First-principles data

With HSEsol, we obtain for CrAg8 (space group I4/mmm) a net moment of 0.51 μB per atom.
Calculations on CdRhF6 (space group R-3) (on the lattice of HgRhF6) with r2SCAN yield a net moment of 0.12 μB per atom.
With optB88-vdW, we obtain for awaruite (Ni3Fe) a net moment of 1.15 μB per atom. When it is measured, the saturation moment per atom is 1.183 μB (magnetic induction).
Calculations on Fe2AlB2 (space group Cmmm) with OFR2 yield a net moment of 0.55 μB per atom. In the lab, it shows a net moment of 0.48 μB/atom (at 2 K, by magnetometry, on a single crystal).
With PBEsol, we obtain for CrNi3 (space group Pm-3m) (on the lattice of CrIr3) a net moment of 0.56 μB per atom.
Calculations on PtNi3 (space group R-3m) (+1.5% shear strain between [1-100] and [0001]) with vdW-DF2 yield a net moment of 0.56 μB per atom. When unstrained Ni0.75Pt0.25 (alloy) is measured, the saturation moment per atom is 0.44 μB.
With M08-HX, we obtain for Zn5NiO6 (space group C2/m) (+4.5% shear strain between [100] and [010]) a net moment of 0.17 μB per atom.
With WC, we obtain for Heusler Co2MnGa (space group Fm-3m) a net moment of 1.02 μB per atom. In experiments on it, the saturation moment per atom is 1.01 μB (cubic Heusler).
With PBEsol+SOC, we obtain for ordered Zr0.75Ti0.25AuAl (space group C2/m) a net moment of 0.07 μB per atom.
Calculations on PtRhCu2 (space group Fm-3m) with PBEsol yield a net moment of 0.24 μB per atom.
Calculations on CdI2-type VI2 (-1.5% uniaxial strain along [1-100]) with rVV10 yield a net moment of 1.00 μB per atom.
With r2SCAN, we obtain for orthorhombic GdScO3 (-1% uniaxial strain along [001]) a net moment of 1.40 μB per atom.